Calculated properties

zinc blende ZnO (-1.5% (111) biaxial strain) was studied in PBEsol, where its cell volume per atom equals 11.6 Å³/atom. As measured, unstrained ZnO (P63mc) has a volume of 11.90 Å³/atom (293 K, diffraction).
β-cesium tin iodide was studied in PBEsol, where its theoretical minimum direct band gap equals 0.281 eV.
Within PBEsol, ScN (Fm-3m) (-1% uniaxial strain along [111]) is found to have a near-Fermi-level density of states (DOS, window half-width ≈ 0.2 eV) of 0.032 states/eV per atom, a strain energy E_s of 1.528 meV per atom and a σ_uniaxial (tensile > 0) of -4.021 GPa.
AuCuSn2 intermetallic (P-3m1) (uniaxial strain ∥ [1-100]: +1.5%) was studied in LDA (remark: doubtful: the k-mesh, or the interpolation on it, may be too coarse), where its near-Fermi-level density of states (DOS, window half-width ≈ 0.2 eV) equals 0.343 states/eV per atom and its mean Fermi speed equals 10.89 10⁵ m/s.
IrCu6Al intermetallic (R-3m) (-3% biaxial strain in (0001), no Poisson relaxation) was studied in r²SCAN, where its theoretical band-gap energy equals 0.00 eV.
Within PBEsol, CrF3 (R-3c) (spins ferromagnetic) is found to have a maximum spin magnetic moment on a single atom of 2.723 μB. Experiment gives CrF3 (rhombohedral VF3 type, R-3c) an ordered moment of 3 μB (for Cr, neutron diffraction).
Al3GaSb2As2 (Fmm2) was studied in PBE, where its enthalpy of formation equals -0.27 eV/atom.
Sn5C4Ge (R3m) was studied in PET-OMat-S (machine-learned potential) (remark: doubtful: it includes the strain energy of another functional's geometry), where its enthalpy of formation equals 1.00 eV/atom.
Within LDA, InBNSb (Cm) (external pressure of 1 GPa) is found to have a cell volume per atom of 17.1 Å³/atom.
Within LDA, CuPt-type GaInP2 is found to have a cell volume per atom of 22.3 Å³/atom.
SbAlNP (R3m) was studied in PET-OMAD-S (machine-learned potential), where its lowest zone-centre optic mode frequency (negative when imaginary) equals 74.08 cm-1.
Be3MnCoZn3 (P-4m2) was studied in LDA, where its net magnetization equals 0.20 μ_B/atom.